Simulation summary

La2O2Zr (I4/mmm, tetragonal) | PBEsol | heat of formation: -1.80 eV/atom
Al2MgY3 (P4/mmm, tetragonal) | r2SCAN | elastic constant C33: 75.84 GPa | elastic constant C44: 65.28 GPa | ν_VRH: 0.237 | speed of sound (longitudinal, polycrystalline): 5.263 km s⁻¹ | v_t (polycrystal): 3.090 km s⁻¹ | θ_D^el: 350.3 K
RbFeGaF6 (P312), +1.2% shear strain between [0001] and [1-100] | HSE06 | net spin moment: 0.44 μB per atom
Br6KRe (R-3, rhombohedral), (0001) biaxial strain, ε = -2% | r2SCAN | mean atomic volume: 32.6 Å^3/atom
Au2Al3 (P-3m1) | EAM (force field) | elastic constant C11: 53.16 GPa | elastic constant C12: 94.32 GPa | elastic constant C13: 61.29 GPa | elastic constant C33: 144.1 GPa | elastic constant C44: -4.58 GPa
CdLi2S2Se2Si (Cc, monoclinic), (001) biaxial strain, ε = -0.75% | HSE06 | calculated minimum direct band gap: 3.114 eV
Te2Zr (P-3m1, trigonal) | r2SCAN | N(E) within ~0.2 eV of E_F: 0.197 states/eV per atom | ⟨v_F⟩: 3.651 10⁵ m/s
PbTh (R-3m, rhombohedral) | HSE06 | calculated band gap: 0.00 eV
LiO3Ru (R-3c, rhombohedral) | PBEsol | mean atomic volume: 9.5 Å^3/atom
Cd2SnZn2Te5 (Cc) | PET-MAD-S 1.6 (machine-learned potential) | highest zone-center phonon frequency of the computed cell: 179.0 cm-1 | total-energy difference E − E(ordered Imm2): -6.193 meV/atom
Hf3TiC2S2 (P-3m1) | r2SCAN | heat of formation: -1.52 eV/atom
B3Rh2 (P63/mmc, hexagonal) | HSE06 | calculated band gap: 0.00 eV
orthorhombic tridymite (O2Si) (C2221, orthorhombic), strained +1.8% in shear between [001] and [100] | HSE06 | calculated minimum direct band gap: 7.417 eV | strain-induced change in total energy: 0.394 meV/atom | shearing stress: 0.455 GPa [observed: unstrained O2Si (P42/mnm): optical gap 8.75 eV (single crystal, 290 K, optical absorption threshold)]
MgRh2V (Fm-3m, cubic) | LDA (VWN) | N(E) within ~0.2 eV of E_F: 1.268 states/eV per atom | ⟨v_F⟩: 2.037 10⁵ m/s | degree of spin polarisation around E_F: 15.81 % | largest single-site spin moment (m_max): 0.177 Bohr magnetons
GaO5SrTa (C2/c, monoclinic), uniaxial strain ε = +1.5% along [010] | r2SCAN | orientationally averaged effective hole mass (harmonic average): 2.506 m0 | strain-induced change in total energy: 1.968 meV/atom | stress along the uniaxial loading direction (positive for tension): 3.148 GPa
Co4Cu3 (I4/mmm, tetragonal) | EAM (force field) | bulk modulus B_0: 143 GPa